HSE06 hybrid DFT predicts that CaZnF4 (space group Cmc21) has a calculated band gap of 6.88 eV.
HSE06 hybrid DFT predicts that Ba(NH3)(BH4)2 (space group Pnma) has a calculated band gap of 7.27 eV.
HSE06 hybrid DFT predicts that Tl2CaBr8 (space group C2/m) has a calculated band gap of 2.33 eV.
r2SCAN meta-GGA gives Mg2SnO4 (space group Pbam) a calculated band gap of 3.74 eV.
HSE06 hybrid DFT predicts that C11H11FN2O (space group P21) has a calculated band gap of 4.97 eV.
r2SCAN meta-GGA gives Bi3AmRu4O14 (space group R-3m) a calculated band gap of 0.00 eV.
HSE06 hybrid DFT predicts that Cs3CdGe2Br9 (space group P-3m1) has a calculated band gap of 1.90 eV.
HSE06 hybrid DFT gives NaTl(BF4)2 (space group P-3) a calculated band gap of 7.44 eV.
r2SCAN meta-GGA gives Sr3Zn2Ge2 (space group C2/m) a calculated band gap of 0.00 eV.
r2SCAN meta-GGA predicts that Sr6InGa2 (space group Immm) has a calculated band gap of 0.00 eV.
r2SCAN+rVV10 gives Sr2Rh3PtBi4 (space group P-4m2) a calculated band gap of 0.00 eV.
HSE06 hybrid DFT predicts that SiCl3F (space group Pnma) has a calculated band gap of 7.32 eV.
HSE06 hybrid DFT gives C12H14Cl2N2OS (space group P-1) a calculated band gap of 3.85 eV.
HSE06 hybrid DFT predicts that AgGe2SbTe4 (space group Fmm2) has a calculated band gap of 0.16 eV.
HSE06 hybrid DFT gives Na2MnIn2O6 (space group C2/m) a calculated band gap of 3.69 eV.
r2SCAN meta-GGA gives Ta5NbMn4 (space group P4/mmm) a calculated band gap of 0.00 eV.
r2SCAN meta-GGA predicts that Zr (space group Ibam) has a calculated band gap of 0.00 eV. Experimentally, Zr (phase not stated) has a band gap of 0 eV (a metal, no gap).
GW (G0W0 from r2SCAN) predicts that zinc gallium oxide spinel has a calculated band gap of 4.98 eV.
HSE06 hybrid DFT predicts that TlAgTe (space group Pnma) has a calculated band gap of 1.09 eV.
GW (G0W0 from HSE06) predicts that Tl2WCl6 (space group I4/mmm) has a calculated band gap of 1.99 eV.
HSE06 hybrid DFT predicts that Ba3InAs3 (space group Pnma) has a calculated band gap of 1.05 eV.
HSE06 hybrid DFT predicts that C9H10N2S (space group P-1) has a calculated band gap of 3.50 eV.
HSE06 hybrid DFT predicts that Ga2GeS4 (space group Cccm) has a calculated band gap of 2.78 eV.
HSE06 hybrid DFT predicts that potassium iodide (space group Fm-3m) has a calculated band gap of 5.03 eV. In the lab, KI (Fm-3m) shows a band gap of 6.2 eV (rocksalt).
r2SCAN meta-GGA predicts that V2Mn2Fe2GeSi (space group P-4m2) has a calculated band gap of 0.00 eV.
r2SCAN meta-GGA gives AmMgH4 (space group Cmc21) a calculated band gap of 0.00 eV.
HSE06 hybrid DFT gives Ba2NbN3 (space group C2/c) a calculated band gap of 2.93 eV.
r2SCAN meta-GGA predicts that B2 PdAl (space group Pm-3m) has a calculated band gap of 0.00 eV.
r2SCAN+U predicts that Li2UCl6 (space group P-31m) has a calculated band gap of 1.82 eV.
r2SCAN+rVV10 predicts that C18H18INOS (space group P-1) has a calculated band gap of 1.74 eV.
HSE06 hybrid DFT predicts that RbUSbO6 (space group Imma) has a calculated band gap of 3.33 eV.
r2SCAN+rVV10 predicts that RbBiZnTe3 (space group P21/m) has a calculated band gap of 1.59 eV.